Computed values

[DFT (r2SCAN)] AlBiS2 (C2/m), Sn_Al defect, 1 in every 8 substituted: lattice constant a = 6.172 Å, lattice constant b = 3.536 Å, lattice constant c = 8.509 Å, mean distance from the doped site to its 6 nearest neighbours = 2.539 Å, change in volume per atom = 2.541 %
[DFT (r2SCAN)] MoNb2TaW4 (Pmmm): lattice constant a = 4.527 Å, lattice constant b = 4.544 Å, lattice constant c = 6.415 Å
[DFT (r2SCAN)] NiScTi (P-62m), Hf_Ti defect, 1 in every 9 substituted: lattice constant a = 6.340 Å, lattice constant c = 4.389 Å, mean distance from the doped site to its 2 nearest neighbours = 2.487 Å, change in volume per atom = 1.222 %
[DFT (r2SCAN)] AgVO3 (P1): lattice constant a = 3.553 Å, lattice constant b = 8.011 Å, lattice constant c = 9.222 Å
[DFT (r2SCAN)] MoNbRu6 (P4/mmm), Zr_Nb defect, 1 in every 4 substituted: lattice constant a = 3.857 Å, lattice constant c = 7.726 Å, mean distance from the doped site to its 12 nearest neighbours = 2.795 Å, change in volume per atom = 0.700 %
[DFT (r2SCAN)] Sr4MoO6 (R-3c), K substituting for Sr (6-fold site), 1 in 16: lattice constant a = 9.798 Å, lattice constant c = 11.99 Å, mean distance from the doped site to its 6 nearest neighbours = 2.546 Å, change in volume per atom = -0.003 %
[DFT-PBEsol] CGe5Sn6 (P1), Bi_Sn defect (site 6 of 6), 1 in every 12 substituted: lattice constant a = 4.258 Å, lattice constant b = 7.296 Å, lattice constant c = 11.13 Å, mean distance from the doped site to its 2 nearest neighbours = 2.670 Å, change in volume per atom = 1.230 %
[DFT (r2SCAN)] Au5Ba2Pt5 (Pmmm), Ca_Ba defect (next to 6 Au and 12 Pt), 1 in every 4 substituted: lattice constant a = 4.502 Å, lattice constant b = 5.561 Å, lattice constant c = 9.730 Å, mean distance from the doped site to its 18 nearest neighbours = 3.411 Å, change in volume per atom = -1.512 %
[DFT (r2SCAN)] RuPtGa2 (P4/mmm): lattice constant a = 4.198 Å, lattice constant c = 3.183 Å
[DFT-PBEsol] NaCl-type SbU: lattice constant a = 6.091 Å [observed: a = 6.191 Å (300 K)]
[DFT (r2SCAN)] La4Pt3Cu (Pmm2): lattice constant a = 3.984 Å, lattice constant b = 4.496 Å, lattice constant c = 11.31 Å
[DFT (r2SCAN)] AgAl5 (P3m1): lattice constant a = 2.857 Å, lattice constant c = 27.48 Å
[DFT-PBEsol] CCe3In (R-3m): lattice constant a = 6.942 Å, lattice constant c = 8.500 Å
[DFT (r2SCAN)] AgCrPd2 (P4/mmm): lattice constant a = 4.051 Å, lattice constant c = 3.755 Å, density = 10.04 g/cm³, mean distance to the nearest neighbour = 2.762 Å, mean distance from Ag to its 12 nearest neighbours = 2.796 Å
[DFT (r2SCAN)] Hf2Mg2Ti (I4/mmm): lattice constant a = 3.021 Å, lattice constant c = 23.26 Å
[DFT (r2SCAN)] BN (F-43m), Mn substituting for B, 1 in 27: lattice constant a = 3.649 Å, mean distance from the doped site to its 4 nearest neighbours = 1.810 Å, change in volume per atom = 3.330 %